Computed values

At the DFT-r2SCAN level, triclinic CrMnCa₂F₁₀ [P1̄] (at 6 GPa) shows a net magnetization of 0.50 μ_B/atom.
At the DFT (LDA) level, Mn2CoIn [F-43m] (remark: doubtful) shows a net magnetization of 0.50 μ_B/atom. As measured, it has a saturation moment per atom of 0.475 μB (polycrystal, 5 K, SQUID).
At the DFT-HSE06 level, monoclinic CuZnGa₂In₂O₈ [Pm] (+1% uniaxial strain along [010]) shows a net magnetization of 0.07 μ_B/atom.
According to AM05, tetragonal PtCo₂V [P4/mmm] has a net magnetization of 0.14 μ_B/atom.
At the DFT (LDA) level, tetragonal Ga₂Rh₄CrMg [P4/mmm] shows a net magnetization of 0.00 μ_B/atom.
According to AM05, cubic MoCs₄S₄ [P4̄3m] (on the lattice of Rb4MoS4) has a net magnetization of 0.22 μ_B/atom.
According to TM, Mo2Rh3Co3 [Amm2] has a net magnetization of 0.27 μ_B/atom.
According to DFT-PBEsol, monoclinic CuAg₂NiO₄ [P2/m] (+1% biaxial strain in the (001) plane, other dimensions held) has a net magnetization of 0.09 μ_B/atom.
According to LDA (VWN), Sc5CoGa4 [P4/mmm] has a net magnetization of 0.04 μ_B/atom.
According to DFT-r2SCAN, CrPd2Ag6 [C2/m] has a net magnetization of 0.47 μ_B/atom.
According to r²SCAN+rVV10, tetragonal Cr₂V₅Ti [I4/mmm] (on the lattice of TiV5W2) (remark: doubtful) has a net magnetization of 0.19 μ_B/atom.
At the DFT-r2SCAN level, tetragonal Ni₄Co [I4/m] shows a net magnetization of 0.96 μ_B/atom.
According to DFT-PBEsol, tetragonal CoFeSc₂ [P4/mmm] has a net magnetization of 0.12 μ_B/atom.
According to r²SCAN-L, TiCoCu [I4mm] has a net magnetization of 0.17 μ_B/atom.
According to DFT-PBEsol, trigonal Ti₃Zr₃CN₂ [P31m] has a net magnetization of 0.06 μ_B/atom.
According to vdW-DF-cx, tetragonal Al₅Cu₂Ni₂Co [P4mm] has a net magnetization of 0.04 μ_B/atom.
At the DFT-r2SCAN level, Ti4CrN4 [I4/m] (+2.4% biaxial strain in the (001) plane) shows a net magnetization of 0.23 μ_B/atom.
According to WC, tetragonal Al₂Co₅Ti₃ [P4/mmm] (+2.4% biaxial strain in the (001) plane, other dimensions held) (remark: doubtful) has a net magnetization of 0.24 μ_B/atom.
At the v2-sregTM level, orthorhombic Al₂Pt₂CoCrTi₂ [Pmmm] shows a net magnetization of 0.13 μ_B/atom.
According to DFT-PBEsol, orthorhombic MnK₂S₂ [Ibam] (-1.5% uniaxial strain along [100]) has a net magnetization of 1.00 μ_B/atom.
According to DFT-HSE06, hexagonal Al₃CuTi₂ [P6₃/mmc] has a net magnetization of 0.31 μ_B/atom.
According to DFT-r2SCAN, tetragonal VZrHf₂O₈ [P4̄2m] has a net magnetization of 0.08 μ_B/atom.
At the DFT-r2SCAN level, cubic MnBa₂TeO₆ [Fm3̄m] shows a net magnetization of 0.50 μ_B/atom.
At the WC level, cubic Pt₁₂Cr₃Mn [Im3̄m] shows a net magnetization of 0.77 μ_B/atom.
At the HLE17 level, Cd4Mn6TeS3Se6 [Pm] (spins alternating (010) planes) shows a net magnetization of 0.00 μ_B/atom.
At the DFT-r2SCAN level, tetragonal AuPd₂Fe [P4/mmm] (spins parallel) shows a net magnetization of 0.99 μ_B/atom.
At the DFT (LDA) level, HfCo4Zn2Ge [P4/mmm] (on the lattice of HfRu4Zn2Ge) shows a net magnetization of 0.00 μ_B/atom.
According to DFT (LDA), tetragonal NiPt₆Os [P4/mmm] has a net magnetization of 0.05 μ_B/atom.
At the DFT-r2SCAN level, trirutile V₂WO₆ (-0.75% uniaxial strain along [100]) shows a net magnetization of 0.44 μ_B/atom.
According to PBEsol+SOC, C8H12Cl4N4O2V2 [P-1] has a net magnetization of 0.06 μ_B/atom.
According to DFT-HSE06, cubic AuMo₂Se₄ [Fd3̄m] (on the lattice of Cr2AuSe4) has a net magnetization of 0.71 μ_B/atom.
According to DFT-r2SCAN, tetragonal NiSr₂O₄ [I4/mmm] (spins alternating (001) planes) has a net magnetization of 0.00 μ_B/atom.